When Sb2Te3 (R-3m) is measured, the formation enthalpy is -59.05 kJ/mol (powder, 298 K, EMF with glycerol electrolyte). BLYP+D3(BJ) gives orthorhombic Sb2Te3 (No. 62) (remark: doubtful: it includes the strain energy of another functional's geometry) a formation energy per atom of -0.1 eV/atom. PBE+D3(BJ) gives Hf2TiSe6 (P-3m1) a formation energy per atom of -1.2 eV/atom. PBE predicts that hexagonal V3In9Si (No. 194) has a formation energy per atom of 0.1 eV/atom. vdW-DF-C09 predicts that KLi2AuO2 (P1) (remark: doubtful: it relaxed to a cell whose proportions differ from the given one's by over 8%) has a formation energy per atom of -1.3 eV/atom. SCAN predicts that trigonal ordered Ga0.5Al0.5N (No. 156) (P3m1 ordering, 17% unlike pairs) (remark: doubtful: it includes the strain energy of another functional's geometry) has a formation energy per atom of -1.1 eV/atom. PBE predicts that rhombohedral ordered RuGe0.25Si0.75 (No. 146) (remark: doubtful: it includes the strain energy of another functional's geometry) has a formation energy per atom of -0.5 eV/atom. PBEsol gives cubic ErRePt4 (No. 216) a formation energy per atom of -0.1 eV/atom. PBEsol predicts that rhombohedral ordered Sc0.4Al0.2Ga0.4N (No. 160) has a formation energy per atom of -1.1 eV/atom. r²SCAN predicts that hexagonal Y3CH5 (No. 189) has a formation energy per atom of -0.3 eV/atom. r²SCAN predicts that rhombohedral BaCdF4 (No. 166) has a formation energy per atom of -3.3 eV/atom. RPBE predicts that orthorhombic WSe3 (No. 61) (remark: doubtful: it includes the strain energy of another functional's geometry) has a formation energy per atom of -0.1 eV/atom. r²SCAN gives rhombohedral ordered Mg0.5Zn0.5O (No. 166) (remark: doubtful: it includes the strain energy of another functional's geometry) a formation energy per atom of -2.3 eV/atom.